When galena (PbS) in Fm-3m (-1.5% biaxial strain in the (001) plane) is calculated with optB86b-vdW (remark: without LO-TO splitting), the highest optical phonon frequency at Γ is 99 cm⁻¹. Experimentally, unstrained PbS (Fm-3m) has a highest zone-centre phonon of 65 cm⁻¹ (at 300 K).
We ran Tersoff (force field) on tetragonal Ge2Si in I-4m2 (under biaxial strain of -2% in the (110) plane) (remark: without LO-TO splitting) and found that its highest optical phonon frequency at Γ is 458 cm⁻¹.
We ran PET-OMAD-S (machine-learned potential) on rhombohedral La2NP in R-3m (under biaxial strain of +0.5% in the (0001) plane) (remark: without LO-TO splitting) and found that its highest optical phonon frequency at Γ is 397 cm⁻¹.
When tetragonal Ca2ZnO2Cl2 in I4/mmm is calculated with PET-OMAD-S (machine-learned potential) (remark: without LO-TO splitting), the highest optical phonon frequency at Γ is 599 cm⁻¹.
When trigonal Ba2OTe in P3m1 is calculated with PBE (remark: without LO-TO splitting), the highest optical phonon frequency at Γ is 313 cm⁻¹.
We ran PBEsol on perovskite cesium cadmium fluoride (remark: without LO-TO splitting) and found that its highest optical phonon frequency at Γ is 368 cm⁻¹.
We ran PBE on trigonal BeZnSeTe in P3m1 (under biaxial strain of +1.5% in the (0001) plane) (remark: without LO-TO splitting) and found that its highest optical phonon frequency at Γ is 486 cm⁻¹.
We ran PET-OMAD-S (machine-learned potential) on rock-salt CsCl in Fm-3m (remark: without LO-TO splitting) and found that its highest optical phonon frequency at Γ is 96 cm⁻¹. When CsCl (Pm-3m) is measured, the highest zone-centre phonon is 101 cm⁻¹ (film, far-infrared transmission).
We ran PBEsol on α-NaVO2 (remark: not the ground state; without LO-TO splitting) and found that its highest optical phonon frequency at Γ is 552 cm⁻¹.
When tetragonal MnAu2 in I4/mmm is calculated with CHGNet 0.3.0 (machine-learned potential) (remark: without LO-TO splitting), the highest optical phonon frequency at Γ is 130 cm⁻¹.
When monoclinic Sn2GeSiO8 in Pm is calculated with rigid-ion Morse (force field) (remark: without LO-TO splitting), the highest optical phonon frequency at Γ is 928 cm⁻¹.
When Fe3Ge in Pm-3m is calculated with PET-OMat-S (machine-learned potential) (remark: without LO-TO splitting), the highest optical phonon frequency at Γ is 283 cm⁻¹.